DFT results

Q: What does DFT (PBE) give for HfZr3O8 in C2/c (remark: doubtful: it includes the strain energy of another functional's geometry)?
A: The E_form is -3.55 eV per atom.

Task: estimate the DFT (PBEsol) result for AlAgLi2 in F-43m.
Answer: mean atomic volume 15.1 Å3/atom
In the lab, it shows a volume of 16.00 Å³/atom (diffraction).